At the HSE12s level, MnGe in P213 (+3% uniaxial strain along [001], other dimensions held) shows a N(E) within ~0.2 eV of E_F of 0.502 states/eV per atom, an electron spin polarization in an energy window around E_F of -40.56 % and a largest atomic spin magnetic moment of 3.694 μ_B. Experimentally, unstrained MnGe (B20 cubic, P213) has an ordered moment of 1.83 μB (for Mn, 10 K, neutron powder diffraction). According to LDA (VWN), V7Sn in I4/mmm has a N(E) within ~0.2 eV of E_F of 1.328 states/eV per atom. According to DFT (LDA), cubic Laves phase NbCr2 (+1% uniaxial strain along [110]) has a N(E) within ~0.2 eV of E_F of 1.227 states/eV per atom. According to revTPSS, Zr2Sn in I4/mcm has a N(E) within ~0.2 eV of E_F of 0.520 states/eV per atom. According to DFT-PBEsol, Ba4Fe in #221 has a N(E) within ~0.2 eV of E_F of 1.315 states/eV per atom, an electron spin polarization in an energy window around E_F of -33.77 %, a shear modulus (VRH average) of 9.16 GPa, an aggregate Young's modulus Y (VRH) of 20.00 GPa, a stiffness matrix element C11 of 20.51 GPa and a stiffness matrix element C12 of 1.97 GPa. At the TPSS level, NbC in P-6m2 shows a N(E) within ~0.2 eV of E_F of 0.865 states/eV per atom and an avg. Fermi velocity v_F of 3.550 10⁵ m/s. At the DFT (r2SCAN) level, LaMnGe in P4/nmm (remark: doubtful: it relaxed to a cell whose proportions differ from the given one's by over 8%) shows a N(E) within ~0.2 eV of E_F of 0.466 states/eV per atom, an electron spin polarization in an energy window around E_F of -55.61 %, a largest atomic spin magnetic moment of 4.042 μ_B and an orbital moment of the most magnetic element of 0.006 μ_B. In the lab, it shows an ordered moment of 3.58 μB (for Mn, 2 K, neutron powder diffraction). At the PBEsol+SOC level, IrCo2PtSi4 in #47 shows a N(E) within ~0.2 eV of E_F of 0.550 states/eV per atom, a largest atomic spin magnetic moment of 0.492 μ_B and a maximum magnitude of the site-projected orbital moment of 0.009 μ_B. According to MS-PBEl, NaWF6 in Fm-3m (remark: doubtful: the average over energy may be far from the value at the Fermi level itself, and can even change the other way) has a N(E) within ~0.2 eV of E_F of 1.854 states/eV per atom. According to rSCAN, β-molybdenum monoboride in #63 (+0.5% biaxial strain in the (100) plane) has a N(E) within ~0.2 eV of E_F of 0.435 states/eV per atom and an avg. Fermi velocity v_F of 5.892 10⁵ m/s. At the DFT-PBEsol level, Mg3LaPr2Ag3 in #38 shows a N(E) within ~0.2 eV of E_F of 2.307 states/eV per atom, an electron spin polarization in an energy window around E_F of 63.25 % and a largest atomic spin magnetic moment of 2.148 μ_B. According to hybrid DFT (HSE06), ordered Hf0.5Zr0.5B2 in #191 (-3% biaxial strain in the (10-10) plane) has a N(E) within ~0.2 eV of E_F of 0.088 states/eV per atom, a ΔE vs. the undeformed cell of 38.98 meV per atom and an average in-plane stress (tensile positive) of -21.81 GPa. According to DFT-PBEsol, HfTi4MoSi4 in #83 has a N(E) within ~0.2 eV of E_F of 0.460 states/eV per atom. At the DFT (r2SCAN) level, anti-rutile dititanium nitride (+4.5% shear strain between [110] and [001]) shows a N(E) within ~0.2 eV of E_F of 0.456 states/eV per atom, a ΔE vs. the undeformed cell of 11.94 meV per atom and a τ of 6.900 GPa. According to hybrid DFT (HSE06), In4GeS3 in I4/mmm (at 2 GPa) has a N(E) within ~0.2 eV of E_F of 0.220 states/eV per atom. According to HSEsol, MnPt5Ga4 in #123 has a N(E) within ~0.2 eV of E_F of 0.239 states/eV per atom, an electron spin polarization in an energy window around E_F of 5.73 % and a largest atomic spin magnetic moment of 4.321 μ_B. According to DFT (LDA), AuSe2Br6 in #2 (at 1 GPa) has a N(E) within ~0.2 eV of E_F of 0.319 states/eV per atom. At the WC level, MnCoGe in #194 shows a N(E) within ~0.2 eV of E_F of 0.801 states/eV per atom, an electron spin polarization in an energy window around E_F of -12.14 % and a largest atomic spin magnetic moment of 2.422 μ_B. When it is measured, the ordered moment is 2.4 μB (hexagonal Ni2In-type, for Mn, NMR). At the SCAN level, Mg4PtRh in #65 shows a N(E) within ~0.2 eV of E_F of 0.225 states/eV per atom. According to DFT-PBEsol, ordered LaP0.8Sb0.2 in #12 (-0.5% biaxial strain in the (001) plane) (remark: doubtful: the average over energy may be far from the value at the Fermi level itself, and can even change the other way) has a N(E) within ~0.2 eV of E_F of 0.170 states/eV per atom. At the DFT (LDA) level, vanadium ditelluride (VTe2) in #187 (on the lattice of MoTe2) shows a N(E) within ~0.2 eV of E_F of 0.637 states/eV per atom, an electron spin polarization in an energy window around E_F of 2.60 % and a largest atomic spin magnetic moment of 0.737 μ_B. At the vdW-DF-cx level, L21 Ni2VAl shows a N(E) within ~0.2 eV of E_F of 0.931 states/eV per atom and an avg. Fermi velocity v_F of 2.362 10⁵ m/s. At the DFT-PBEsol level, B19 MoRh (-1% biaxial strain in the (100) plane) shows a N(E) within ~0.2 eV of E_F of 0.754 states/eV per atom, an avg. Fermi velocity v_F of 5.317 10⁵ m/s, a ΔE vs. the undeformed cell of 5.833 meV per atom and an average in-plane stress (tensile positive) of -6.194 GPa. At the DFT-PBEsol level, Ti4FeCo3 in #123 shows a N(E) within ~0.2 eV of E_F of 0.965 states/eV per atom, an electron spin polarization in an energy window around E_F of 16.56 % and a largest atomic spin magnetic moment of 0.825 μ_B. At the DFT (r2SCAN) level, Y2Pt6B in #225 shows a N(E) within ~0.2 eV of E_F of 0.623 states/eV per atom. At the rVV10 level, 1T-TiTe2 in P-3m1 (-1% biaxial strain in the (11-20) plane) shows a N(E) within ~0.2 eV of E_F of 0.521 states/eV per atom, an avg. Fermi velocity v_F of 3.777 10⁵ m/s, a ΔE vs. the undeformed cell of 1.459 meV per atom and an average in-plane stress (tensile positive) of -0.744 GPa. According to optB86b-vdW, Ag5Sn in Amm2 has a N(E) within ~0.2 eV of E_F of 0.286 states/eV per atom. At the OFR2 level, Ba2FePtO6 in #225 shows a N(E) within ~0.2 eV of E_F of 0.475 states/eV per atom, an electron spin polarization in an energy window around E_F of -30.80 % and a largest atomic spin magnetic moment of 3.721 μ_B. At the DFT-PBEsol level, EuAg4Sn in #216 shows a N(E) within ~0.2 eV of E_F of 1.045 states/eV per atom, an electron spin polarization in an energy window around E_F of 90.88 % and a largest atomic spin magnetic moment of 6.550 μ_B. At the DFT (r2SCAN) level, CoNi2Ge4 in #166 shows a N(E) within ~0.2 eV of E_F of 0.399 states/eV per atom. At the vdW-DF3-opt2 level, palladium monogermanide (PdGe) in #63 shows a N(E) within ~0.2 eV of E_F of 0.429 states/eV per atom. According to hybrid DFT (HSE06), Sc2CoGa in #123 has a N(E) within ~0.2 eV of E_F of 0.309 states/eV per atom, an electron spin polarization in an energy window around E_F of 5.53 % and a largest atomic spin magnetic moment of 1.762 μ_B.